First-principles data

formula & symmetry & case & measured & method & remark & result \\
\hline
RbKPb$_2$Sb$_2$ & P3m1 & - & - & GGA-PBEsol & - & lowest ω$_{opt}$(Γ) (< 0 if imaginary) 26.34 cm^-1 \\
CsH3Cd2S2O10 & C2/m & - & - & GGA-PBEsol & - & ρ 4.242 g/cm^3; mean nearest-neighbour distance 1.526 Å; lattice parameter along the a axis 9.356 Å; lattice parameter b 6.983 Å; cell parameter along the c axis 7.617 Å; β (conventional cell) 113.0 degrees \\
Fe6GaGe & P-6m2 & - & - & r²SCAN & - & net magnetic moment μ 1.9 μB per atom \\
tristrontium tungstate (Sr$_3$WO$_6$) & Fm$\bar{3}$m & on the lattice of Ba3WO6 & - & HSE06@PBE & - & calculated lowest direct band-gap energy E$_{dir}$ 4.394 eV \\
C2H4O2SSe & Pc & - & - & HSE06+D3 & - & CBM effective mass 1.08 m_0 \\
rock-salt KBr & Fm-3m & - & band gap = 7.5 eV & GW (G0W0@r2SCAN) & - & calculated energy band gap 7.4 eV \\
Mg$_4$Au$_3$Pb & R$\bar{3}$m & - & - & r²SCAN & - & bulk modulus B 70 GPa \\
cubic perovskite SrNbO3 & Pm-3m & - & SrNbO3 (Pnma): volume = 13.07 Å³/atom (diffraction) & r²SCAN & - & volume per atom 13 Å³ per atom \\
Mn2PdNiSb2 & R3m & +2% biaxial strain in the (0001) plane, other dimensions held & - & r²SCAN & - & net magnetic moment μ 1.4 μB per atom \\
Y$_4$CoNi$_3$Sn$_2$ & Cm & -1.5% biaxial strain in the (010) plane, other dimensions held & - & r²SCAN & - & mean nearest-neighbour distance 2.597 Å; shortest center-to-vertex distance in the Sn coordination polyhedron 2.700 Å; largest Sn–ligand distance in the first coordination shell 2.723 Å \\
Sc5Al3 & I4/mcm & - & - & PET-OMat-S (machine-learned potential) & without LO-TO splitting & highest optical phonon frequency at Γ 373 cm^-1 \\
Ca$_2$FeRh$_3$ & R$\bar{3}$m & - & - & N12 & not the ground state & net magnetic moment μ 0.0 μB per atom \\
CF$_3$I & Cmce & at 1 GPa & - & LDA & - & CBM effective mass 5.81 m_0 \\
Cu$_3$Ag$_6$In$_2$ & C2/m & - & - & r²SCAN & - & N(E) within ~0.4 eV of E$_F$ 0.279 states/eV per atom \\
Fe3Co3Ni4 & P3m1 & - & - & PBEsol+DMFT & - & largest long-lived d-shell local moment in the paramagnetic state 1.542 μB; largest unscreened (instantaneous) d-shell local moment 2.270 μB; QP mass enhancement 2.451 \\
ZrPt$_2$Se$_6$ & C2/m & +1.2% biaxial strain in the (001) plane & - & evGW0@PBEsol & - & calculated lowest direct band-gap energy E$_{dir}$ 1.232 eV \\